First-principles data

formula  space group  case  method  remark  result  lab value
rhombohedral antimony(III) telluride (0001) surface  R-3m, No. 166  -  PET-MAD, on a structure that it relaxed and DFT didn't  -  O adsorption energy from a machine-learned potential (structure relaxed with the same potential) 1.89 eV  -
FeRbSe2  I-4m2, No. 119  -  HSE06  -  computed energy gap 1.51 eV  -
Ga2Fe2S5  R-3m, No. 166  -  HSE06  -  computed minimum vertical gap between the valence and conduction bands 1.98 eV  -
HgB2O3F  R-3  -  r2SCAN+rVV10  -  cell volume per atom 12.5 Å³ per atom  -
Cr2VWO8  Immm  transition: Curie  PBE+U fit to orders, Monte Carlo  -  Curie temperature from energy mapping 121 K  -
cubic OsCrSr2O6  -  -  r2SCAN+rVV10  -  total magnetic moment per atom 0.00 μB/atom  OsCrSr2O6 (R-3): saturation moment per atom = 0.022 μB (polycrystal, 4.5 K, vibrating-sample magnetometry up to 35 T)
CaZn3S4  P-43m  -  r2SCANh  -  computed minimum vertical gap between the valence and conduction bands 3.25 eV; ρ 3.42 g/cm3; energy relative to competing phases 160 meV atom⁻¹  -
LaOs  P63/mmc  -  r2SCAN+rVV10  -  ρ 10.23 g/cm3; energy relative to competing phases 122 meV atom⁻¹; energy of cohesion 6.34 eV atom⁻¹; N(EF) 0.89 per eV per atom  -
LiBaI3  Cmcm  -  r2SCAN  -  computed energy gap 3.59 eV  -
AlCoO3  R-3, No. 148  -  r2SCAN+U  -  total magnetic moment per atom 0.00 μB/atom  -
Be15Cu2Sc2  R-3m, No. 166  -  PBE  -  shear modulus G 95 GPa; tensile modulus 223 GPa  -
Te2S7  C2, No. 5  -  r2SCAN+rVV10  -  energy relative to competing phases 40 meV atom⁻¹  -
Sr2TiSnO6  P21/c  -  r2SCAN  -  computed energy gap 3.62 eV  -
ZnCN2 (zinc cyanamide)  I-42d, No. 122  -  r2SCAN+D4  -  total magnetic moment per atom 0.00 μB/atom  -
SnRb4SbI3  P3m1, No. 156  -  r2SCAN with spin-orbit coupling  -  valley splitting at the valence band maximum (r2SCAN) 0.000 meV  -
Tl3VO4 (thallium(I) orthovanadate)  R3m, No. 160  -  r2SCAN  -  ρ 7.67 g/cm3; energy relative to competing phases -34 meV atom⁻¹; energy of cohesion 4.46 eV atom⁻¹  -
CuCs2O2  Ibam, No. 72  -  r2SCAN  the magnetic order is undecided  site magnetic moment (max.) 0.58 μ_B; net magnetization 0.10 T; ferromagnetic stabilization energy relative to the lowest competing magnetic order 0.0 meV per magnetic atom  -
CrLiS  F-43m, No. 216  transition: Néel  r2SCAN fit to orders, Monte Carlo  -  antiferromagnetic ordering temperature T_N by total-energy mapping 225 K  -
LuNaO2  R-3m, No. 166  -  r2SCAN  -  cell volume per atom 13.1 Å³ per atom  -
EuAlO2F  P4/mmm  -  r2SCAN  -  cell volume per atom 10.9 Å³ per atom  -
Dy3MgC  Pm-3m  -  r2SCAN+rVV10  4f moments left out  site magnetic moment (max.) 0.23 μ_B; net magnetization 0.11 T; Fermi-level spin polarization magnitude 38 %; ferromagnetic stabilization energy relative to the lowest competing magnetic order 72 meV per magnetic atom  -
TiMn2O5  Cmcm, No. 63  -  r2SCAN+U  -  total magnetic moment per atom 0.00 μB/atom  -
YFe2O4  P2/c  -  r2SCAN  -  cell volume per atom 13.0 Å³ per atom  -
AuLuO2  P63/mmc, No. 194  -  DD-r2SCANH with spin-orbit coupling  -  computed energy gap 3.78 eV  -